Computed values

orthorhombic CuTlSSe (space group I212121, No. 24) was studied in PBEsol, where its shear modulus (Hill average) equals 20.69 GPa, its Young's modulus (Hill average) equals 55.78 GPa, its Poisson's ratio (Hill average) equals 0.348, its longitudinal speed of sound in a polycrystal equals 3.629 km/s, its transverse speed of sound in a polycrystal equals 1.754 km/s and its elastic Debye temperature equals 205.2 K. hexagonal Mg3PtZn3Ge2 (space group P-62m, No. 189) was studied in PET-OMAD-S (machine-learned potential), where its shear modulus (Hill average) equals 15.80 GPa, its Young's modulus (Hill average) equals 44.45 GPa, its elastic constant C11 equals 99.12 GPa, its elastic constant C12 equals 65.12 GPa, its elastic constant C13 equals 68.76 GPa and its elastic constant C33 equals 116.3 GPa. trigonal Al4SeS3Cl4 (space group P3m1, No. 156) was studied in PET-OMAD-S+D3(BJ) (machine-learned potential), where its shear modulus (Hill average) equals 15.11 GPa, its Young's modulus (Hill average) equals 38.70 GPa, its elastic constant C11 equals 83.65 GPa, its elastic constant C12 equals 26.50 GPa, its elastic constant C13 equals 8.29 GPa and its elastic constant C33 equals 38.15 GPa. trigonal Sc2S2Te (space group P-3m1, No. 164) was studied in PET-OMat-S (machine-learned potential), where its shear modulus (Hill average) equals 21.34 GPa, its Young's modulus (Hill average) equals 57.82 GPa, its elastic constant C11 equals 91.91 GPa, its elastic constant C12 equals 57.19 GPa, its elastic constant C13 equals 50.71 GPa and its elastic constant C33 equals 94.99 GPa. rhombohedral Ca2CuPt3 (space group R-3m, No. 166) was studied in PET-OMat-S (machine-learned potential), where its shear modulus (Hill average) equals 49.62 GPa, its Young's modulus (Hill average) equals 129.8 GPa, its highest zone-centre vibration of the computed cell equals 231.6 cm⁻¹, its Poisson's ratio (Hill average) equals 0.308, its longitudinal speed of sound in a polycrystal equals 4.047 km/s and its transverse speed of sound in a polycrystal equals 2.131 km/s. Within PET-OMat-S (machine-learned potential), Mg2Pb3 (space group R-3m) is found to have a shear modulus (Hill average) of 7.60 GPa, a Young's modulus (Hill average) of 21.37 GPa, an elastic constant C11 of 55.60 GPa, an elastic constant C12 of 42.12 GPa, an elastic constant C13 of 22.09 GPa and an elastic constant C33 of 57.66 GPa. YIrCoSi2 (space group I-4m2) was studied in PET-OMat-S (machine-learned potential), where its shear modulus (Hill average) equals 94.93 GPa, its Young's modulus (Hill average) equals 237.3 GPa, its elastic constant C11 equals 272.9 GPa, its elastic constant C12 equals 108.8 GPa, its elastic constant C13 equals 98.80 GPa and its elastic constant C33 equals 265.8 GPa. SrYAu2Ga2 (space group P-3m1) was studied in PET-OMat-S (machine-learned potential), where its shear modulus (Hill average) equals 28.93 GPa, its Young's modulus (Hill average) equals 74.89 GPa, its elastic constant C11 equals 131.2 GPa, its elastic constant C12 equals 53.17 GPa, its elastic constant C13 equals 31.51 GPa and its elastic constant C33 equals 77.81 GPa. Within SevenNet-l3i5 (machine-learned potential), cubic BaTiIrGa (space group F-43m, No. 216) (remark: doubtful: the cell is unstable against strain in DFT) is found to have a shear modulus (Hill average) of 5.63 GPa, a Young's modulus (Hill average) of 16.58 GPa, an elastic constant C11 of 117.3 GPa, an elastic constant C12 of 96.87 GPa, an elastic constant C44 of 3.69 GPa and a Poisson's ratio (Hill average) of 0.473. Within SevenNet-l3i5 (machine-learned potential), LaRh2Zn3 (space group P6/mmm) is found to have a shear modulus (Hill average) of 15.94 GPa, a Young's modulus (Hill average) of 45.75 GPa, an elastic constant C11 of 115.0 GPa, an elastic constant C12 of 112.2 GPa, an elastic constant C13 of 104.4 GPa and an elastic constant C33 of 216.7 GPa. tetragonal HgPdAu6 (space group I4/mmm, No. 139) was studied in PET-MAD-S 1.6 (machine-learned potential), where its shear modulus (Hill average) equals 19.71 GPa, its Young's modulus (Hill average) equals 56.00 GPa, its elastic constant C11 equals 128.7 GPa, its elastic constant C12 equals 113.7 GPa, its elastic constant C13 equals 107.6 GPa and its elastic constant C33 equals 140.8 GPa. Within PET-MAD-S 1.6 (machine-learned potential), orthorhombic Sr4SeS2Te (space group Pmmm, No. 47) is found to have a shear modulus (Hill average) of 30.22 GPa, a Young's modulus (Hill average) of 74.07 GPa, a Poisson's ratio (Hill average) of 0.225, a longitudinal speed of sound in a polycrystal of 4.517 km/s, a transverse speed of sound in a polycrystal of 2.689 km/s and an elastic Debye temperature of 282.6 K. monoclinic YInSe2S (space group Cc, No. 9) was studied in SevenNet-0 (machine-learned potential), where its shear modulus (Hill average) equals 11.54 GPa, its Young's modulus (Hill average) equals 32.17 GPa, its highest zone-centre vibration of the computed cell equals 275.9 cm⁻¹, its energy of mixing from YInSe3 and YInS3 in the R3c structure equals 3.669 meV/atom, its Poisson's ratio (Hill average) equals 0.394 and its longitudinal speed of sound in a polycrystal equals 3.701 km/s. Within PBEsol, Ca3Al2GaSi2TaO14 (space group C2) is found to have a shear modulus (Hill average) of 42.49 GPa, a Young's modulus (Hill average) of 112.8 GPa, a highest zone-centre vibration of the computed cell of 974.2 cm⁻¹, an energy of mixing from Ca3Ga3Si2TaO14 and Ca3Al3Si2TaO14 in the P321 structure of 0.432 meV/atom, a Poisson's ratio (Hill average) of 0.327 and a longitudinal speed of sound in a polycrystal of 6.229 km/s. Within PET-OMat-S (machine-learned potential), trigonal SrCaNCl (space group P-3m1, No. 164) is found to have a shear modulus (Hill average) of 34.97 GPa, a Young's modulus (Hill average) of 84.96 GPa, an elastic constant C11 of 104.5 GPa, an elastic constant C12 of 28.71 GPa, an elastic constant C13 of 20.39 GPa and an elastic constant C33 of 99.38 GPa. cubic Hf4CO3 (space group Pm-3m, No. 221) was studied in SevenNet-l3i5 (machine-learned potential), where its shear modulus (Hill average) equals 65.30 GPa, its Young's modulus (Hill average) equals 183.4 GPa, its elastic constant C11 equals 511.4 GPa, its elastic constant C12 equals 221.9 GPa, its elastic constant C44 equals 35.80 GPa and its Poisson's ratio (Hill average) equals 0.404. Within PET-OMAD-S (machine-learned potential), orthorhombic GeSi9 (space group Imm2, No. 44) is found to have a shear modulus (Hill average) of 49.34 GPa, a Young's modulus (Hill average) of 124.1 GPa, a Poisson's ratio (Hill average) of 0.258, a Vickers hardness (empirical estimate) of 7.450 GPa, a longitudinal speed of sound in a polycrystal of 7.533 km/s and a transverse speed of sound in a polycrystal of 4.301 km/s. orthorhombic Hg4MgZnSe4Te2 (space group C222, No. 21) was studied in GAM, where its shear modulus (Hill average) equals 13.78 GPa, its Young's modulus (Hill average) equals 36.36 GPa, its highest zone-centre vibration of the computed cell equals 229.0 cm⁻¹, its Poisson's ratio (Hill average) equals 0.320, its longitudinal speed of sound in a polycrystal equals 2.888 km/s and its transverse speed of sound in a polycrystal equals 1.487 km/s. Within SevenNet-l3i5 (machine-learned potential), orthorhombic NbTaMo4 (space group Cmm2, No. 35) is found to have a shear modulus (Hill average) of 40.30 GPa, a Young's modulus (Hill average) of 114.4 GPa, a Poisson's ratio (Hill average) of 0.419, a longitudinal speed of sound in a polycrystal of 5.125 km/s, a transverse speed of sound in a polycrystal of 1.916 km/s and an elastic Debye temperature of 253.9 K. Within PBEsol, orthorhombic Ca2ScN3 (space group Immm, No. 71) is found to have a shear modulus (Hill average) of 58.56 GPa, a Young's modulus (Hill average) of 151.4 GPa, a Poisson's ratio (Hill average) of 0.293, a longitudinal speed of sound in a polycrystal of 7.605 km/s, a transverse speed of sound in a polycrystal of 4.115 km/s and an elastic Debye temperature of 576.0 K. Within MACE-MPA-0 (machine-learned potential), tetragonal TiMoSb (space group I4mm, No. 107) is found to have a shear modulus (Hill average) of 66.09 GPa, a Young's modulus (Hill average) of 172.4 GPa, an elastic constant C11 of 219.2 GPa, an elastic constant C12 of 131.4 GPa, an elastic constant C13 of 98.03 GPa and an elastic constant C33 of 229.1 GPa. trigonal LaPt2PdSi2 (space group P-3m1, No. 164) was studied in MACE-MPA-0 (machine-learned potential), where its shear modulus (Hill average) equals 38.71 GPa, its Young's modulus (Hill average) equals 105.7 GPa, its elastic constant C11 equals 222.6 GPa, its elastic constant C12 equals 132.2 GPa, its elastic constant C13 equals 87.25 GPa and its elastic constant C33 equals 157.7 GPa. As measured, BaO (Fm-3m) has a shear modulus of 35.55 GPa (rock salt, single crystal, 298 K, Hill average from single-crystal constants, ultrasonic pulse), a C11 of 125.7 GPa (single crystal, 293 K, ultrasonic), a C12 of 48.1 GPa (single crystal, 293 K, ultrasonic), a C44 of 34 GPa (single crystal, single-crystal ultrasonics) and a Poisson's ratio of 0.297 (isotropic average of measured elastic constants). Within PET-OMAD-S (machine-learned potential), rock salt barium oxide (space group Fm-3m, No. 225) is found to have a shear modulus (Hill average) of 38.11 GPa, a Young's modulus (Hill average) of 97.32 GPa, an elastic constant C11 of 132.6 GPa, an elastic constant C12 of 42.68 GPa, an elastic constant C44 of 34.13 GPa and a Poisson's ratio (Hill average) of 0.277. orthorhombic HfTi2Ga (space group Pmmm, No. 47) was studied in PET-MAD-S 1.6 (machine-learned potential), where its shear modulus (Hill average) equals 46.07 GPa, its Young's modulus (Hill average) equals 120.3 GPa, its Poisson's ratio (Hill average) equals 0.305, its longitudinal speed of sound in a polycrystal equals 4.520 km/s, its transverse speed of sound in a polycrystal equals 2.392 km/s and its elastic Debye temperature equals 305.3 K. tetragonal In4GeBi2S (space group I-42m, No. 121) was studied in PET-MAD-S 1.6 (machine-learned potential), where its shear modulus (Hill average) equals 18.47 GPa, its Young's modulus (Hill average) equals 48.30 GPa, its elastic constant C11 equals 57.58 GPa, its elastic constant C12 equals 33.72 GPa, its elastic constant C13 equals 34.30 GPa and its elastic constant C33 equals 57.06 GPa. diindium pentatelluride(I) was studied in PET-MAD-S 1.6+D3(BJ) (machine-learned potential) (remark: doubtful), where its shear modulus (Hill average) equals 9.54 GPa, its Young's modulus (Hill average) equals 24.51 GPa and its Poisson's ratio (Hill average) equals 0.285. Al6As5Sb (space group C222) was studied in GFN1-xTB (tight binding), where its shear modulus (Hill average) equals 25.75 GPa, its Young's modulus (Hill average) equals 68.55 GPa, its Poisson's ratio (Hill average) equals 0.331, its Vickers hardness (empirical estimate) equals 3.888 GPa, its longitudinal speed of sound in a polycrystal equals 4.994 km/s and its transverse speed of sound in a polycrystal equals 2.509 km/s. Within SevenNet-l3i5 (machine-learned potential), cubic Na3PTe4 (space group I-43m, No. 217) is found to have a shear modulus (Hill average) of 2.85 GPa, a Young's modulus (Hill average) of 8.09 GPa, an elastic constant C11 of 24.02 GPa, an elastic constant C12 of 13.43 GPa, an elastic constant C44 of 1.83 GPa and a Poisson's ratio (Hill average) of 0.420. Within EAM (force field), cubic Ta2WMo (space group F-43m, No. 216) is found to have a shear modulus (Hill average) of 98.92 GPa, a Young's modulus (Hill average) of 260.4 GPa, an elastic constant C11 of 347.9 GPa, an elastic constant C12 of 180.2 GPa, an elastic constant C44 of 110.5 GPa and a Poisson's ratio (Hill average) of 0.316. Within PET-MAD-S 1.6 (machine-learned potential), cubic LaPt4Pd (space group F-43m, No. 216) is found to have a shear modulus (Hill average) of 47.89 GPa, a Young's modulus (Hill average) of 131.1 GPa, an elastic constant C11 of 216.7 GPa, an elastic constant C12 of 140.8 GPa, an elastic constant C44 of 55.97 GPa and a Poisson's ratio (Hill average) of 0.368. Within PBEsol, rhombohedral MgHg2ZnTe4 (space group R3m, No. 160) is found to have a shear modulus (Hill average) of 14.55 GPa, a Young's modulus (Hill average) of 39.09 GPa, an elastic constant C11 of 64.96 GPa, an elastic constant C12 of 32.21 GPa, an elastic constant C13 of 27.76 GPa and an elastic constant C33 of 69.45 GPa. Within PET-OMAD-S (machine-learned potential), antiperovskite La3AlN is found to have a shear modulus (Hill average) of 30.25 GPa, a Young's modulus (Hill average) of 78.49 GPa, an elastic constant C11 of 128.4 GPa, an elastic constant C12 of 32.70 GPa, an elastic constant C44 of 22.06 GPa and a Poisson's ratio (Hill average) of 0.297.